DFT results

* Y2AlSi2 (yttrium aluminum silicide) (space group Immm), +0.5% (001) biaxial strain: HISS (remark: without LO-TO splitting) highest-frequency Γ mode without LO–TO splitting 394 cm-1
* Sn2Ge7Si3 (space group P3m1): DFT-LDA mean atomic volume 23 Å³/atom
* Au3NbSeTe3 (space group R3m): DFT (PBEsol) θ_D from the mean sound velocity 161.7 K
* Ti4O5 (titanium oxide) (space group I4/m): HISS mean atomic volume 10 Å³/atom
* Sr2Ta2O7 (strontium tantalum oxide) (space group C2/m): MACE-MPA-0 (machine-learned potential) mean atomic volume 18 Å³/atom; vs measured: Sr2Ta2O7 (Cmc21): volume 13.84 Å³/atom (diffraction)
* CsAuBr6 (cesium gold bromide) (space group R-3): r2SCAN meta-GGA (remark: doubtful) average electron effective mass 1.71 m0
* GaAl2P3 (gallium aluminum phosphide) (space group P3m1), -2.4% strain along the [0001] axis, no transverse cell relaxation: DD-r2SCANH theoretical E_g (direct) 2.966 eV
* BeHg3TeS3 (space group R3m), -0.8% uniaxial strain along [1-100]: MACE-MPA-0 (machine-learned potential) mean atomic volume 26 Å³/atom
* Ba4PbO5 (barium lead oxide) (space group I4), +3% (001) biaxial strain: HSE06 hybrid DFT theoretical E_g (direct) 3.934 eV
* CdSnZn2Te4 (cadmium tin zinc telluride) (space group I-4), +1.5% strain along the [001] axis, no transverse cell relaxation: r2SCANh theoretical band gap 1.0 eV
* V-W compound V3W5 (space group Im-3m): PET-OMat-S (machine-learned potential) mean atomic volume 15 Å³/atom
* Sc-Mo-Al compound ScMo2Al4 (space group I4/mmm): DFT (PBEsol) minimum optical phonon frequency ω_min at the Γ point (imaginary modes negative) 138.5 cm-1, basal-plane resistivity due to electron-phonon scattering at room temperature 17.70 μΩ·cm, e-ph resistivity at room temperature (I ∥ c) 29.97 μΩ·cm, λ_ep 0.254, 300 K electron mean free path 8.237 nm
* Mg2ZnO3 (magnesium zinc oxide) (space group Immm): AFQMC cohesion energy 4.686 eV per atom
* SrCdCu4O6 (strontium cadmium copper oxide) (space group Pmm2): r2SCAN meta-GGA (remark: without LO-TO splitting) highest-frequency Γ mode without LO–TO splitting 608 cm-1
* TiTaSi (space group P4/nmm): HSE06 hybrid DFT heat of formation -0.6 eV per atom
* fluorite-type CoSi2 (space group Fm-3m): HSE06 hybrid DFT density of states N(E) averaged over approximately E_F ± 0.2 eV 0.260 states/eV per atom, average v_F 9.802 10⁵ m/s
* Cd2BeSeTe2 (space group P3m1): PET-OMAD-S (machine-learned potential) mean atomic volume 28 Å³/atom
* CaZrO3 (space group R-3): MS-PBEl average electron effective mass 2.01 m0
* Cr-Mo compound CrMo4 (space group R-3m): DFT (PBEsol) bulk modulus K 275 GPa
* Ga2AlN3 (gallium aluminum nitride) (space group I-4m2), +1.6% [110] uniaxial strain: HSE06+BSE BSE refractive index at 589 nm 2.346
* CdSn2I6 (space group C2/m), +1% uniaxial strain along [100]: r2SCAN+rVV10 longest Cd bond length in the first coordination shell 3.033 angstrom, average lateral strain -0.265 %
* Hg4STe3 (space group P3m1): r2SCAN meta-GGA minimum optical phonon frequency ω_min at the Γ point (imaginary modes negative) 14.15 cm-1
* TlLiGeF6 (space group P312): r2SCAN meta-GGA average electron effective mass 0.88 m0
* HgCd3Se2STe (space group Cm): HSE03 mean atomic volume 30 Å³/atom